GaAl4B3Sb8 in Cm
functional: r2SCAN
density: 4.901 g/cm³
⟨d_NN⟩: 2.435 Å
cell length a: 14.43 Å
b-axis lattice constant: 8.263 Å
lattice constant c: 7.125 Å
conventional unit cell angle β: 109.2 °

ScPd2Sb in Fm-3m
functional: r2SCAN
cell length a: 6.568 Å
density: 8.898 g/cm³
⟨d_NN⟩: 2.844 Å
shortest Pd nearest-neighbor distance: 2.844 Å

CrMoMn2Rh12 in I4/mmm
functional: PET-OMat-S (machine-learned potential)
lowest zone-centre optic mode frequency (negative when imaginary): 92.74 cm^-1

InF3 in R-3c, on the lattice of IrF3
functional: GW (G0W0 from PBEsol)
calculated band gap E_g: 7.7 eV

HfGeSi2O8 in P3
functional: HSE06@PBE
calculated band gap E_g: 6.4 eV

CePt2Zn3 in P6/mmm, -3% biaxial strain in the (0001) plane, other dimensions held
functional: r2SCAN
remark: doubtful
E_strain: 29.72 meV atom⁻¹
average in-plane normal stress (+ tensile, − compressive): -9.351 GPa

SiO2 in P21/c, -1.5% biaxial strain in the (100) plane
functional: TASK
CBM effective mass: 0.58 m0
observed: SiO2 (amorphous): electron mass = 0.5 m_e (film, tunnelling effective mass, thermally grown thin oxide, Fowler-Nordheim tunnelling)

PtMoS4 in C2/m
functional: r²SCAN+rVV10
formation enthalpy: -0.5 eV per atom

cubic SrSnO3 in Pm-3m, +3% biaxial strain in the (111) plane
functional: PBEsol
cell volume per atom: 14 Å³ per atom
observed: unstrained SrSnO3 (Pnma): volume = 13.07 Å³/atom (diffraction)

α-Ga4GeO8 in C2/m, -1.5% uniaxial strain along [010]
functional: GFN1-xTB (tight binding)
E_strain: 1.331 meV atom⁻¹
axial stress under uniaxial loading (tensile positive): -2.483 GPa

Y2HfN2S2 in I4/mmm
functional: MACE-MPA-0 (machine-learned potential)
remark: without LO-TO splitting
highest optical phonon frequency at Γ: 672 cm^-1

Na2MgCl2Br2 in Cmmm
functional: r2SCAN
remark: without LO-TO splitting
highest optical phonon frequency at Γ: 284 cm^-1

CrGa in Pm-3m, +1.6% uniaxial strain along [111], other dimensions held
functional: r2SCAN
net magnetization: 0.0 μ_B/atom

La2AgHg in Fm-3m
functional: r²SCAN+rVV10
remark: doubtful
DOS within ~0.2 eV of E_F: 0.928 states/eV per atom

RuCu4Ni4 in I4/mmm
functional: PBEsol
DOS within ~0.2 eV of E_F: 1.045 states/eV per atom
DOS spin polarization near E_F: -47.29 %
maximum local spin moment: 1.202 μB

Mg4Zn3CdSe8 in C2, +4.5% uniaxial strain along [001], other dimensions held
functional: PBEsol
hole effective mass (harmonic mean over directions): 0.367 m0
E_strain: 12.14 meV atom⁻¹
axial stress under uniaxial loading (tensile positive): 3.484 GPa